First-principles data

Within PBE+D4, the (10-10) surface of wurtzite ZnO in P63mc (8.4 Å film) is found to have a computed E_g of 1.08 eV. When bulk ZnO (wurtzite, P63mc) is measured, the band gap is 3.37 eV (bulk). Within PBEsol, corundum-type In2O3 (0001) in R-3c (film thickness 7.3 Å) is found to have a computed E_g of 1.63 eV. When bulk In2O3 (corundum (α), R-3c) is measured, the optical gap is 3.7 eV. A film, in (0001) orientation, of Pt2Ga3 (thickness ≈ 10 Å, Ge substituted for the outermost Ga) was studied in PBE, where its computed E_g equals 0.00 eV. Within LDA, Sn4Si4C5Ge3 in Pm is found to have a computed E_g of 0.00 eV. Within r²SCAN+D4, hexagonal LaCl3 is found to have a computed E_g of 4.60 eV. In the lab, LaCl3 (P63/m) shows a band gap of 7.0 eV. tetragonal SnF2 was studied in PBE0@PBE, where its computed E_g equals 4.79 eV. Within PBE0@PBE, Hf3SiO8 in Cmmm is found to have a computed E_g of 5.38 eV. A 2D sheet of 10H-PbI2 in P3m1 (3 monolayers) was studied in r²SCAN+rVV10, where its computed E_g equals 2.72 eV. In the lab, PbI2 (R-3m) shows a band gap of 2.98 eV (film, 1 layer, scanning tunnelling spectroscopy). ZrTiNbN3 in Imm2 was studied in r2SCAN, where its computed E_g equals 0.00 eV. Within HSE06, the (11-20) surface of Al3P2As in P3m1 (5.9 Å film) is found to have a computed E_g of 0.98 eV. Within LDA, rutile SnO2 (110) in P42/mnm (film thickness 10.1 Å) is found to have a computed E_g of 0.64 eV. Experiment gives SnO2 (P42/mnm) a band gap of 3.5 eV (n-type electrode). A film, in (100) orientation, of Fe4Ni (thickness ≈ 12 Å, indexed as {211} in the underlying cubic cell, Ru substituted for the outermost Fe) was studied in r2SCAN, where its computed E_g equals 0.00 eV. Within r2SCAN, ZnHfO3 in R3c is found to have a computed E_g of 4.05 eV. Al2AsBi in R3m was studied in PBE+D3(BJ), where its computed E_g equals 0.00 eV. The (110) surface of TiMg in Pm-3m (9.4 Å film) was studied in r2SCAN, where its computed E_g equals 0.00 eV. Within HSE06, Sn2GeSeTe2 (11-20) in P3m1 (film thickness 4.3 Å) is found to have a computed E_g of 1.39 eV.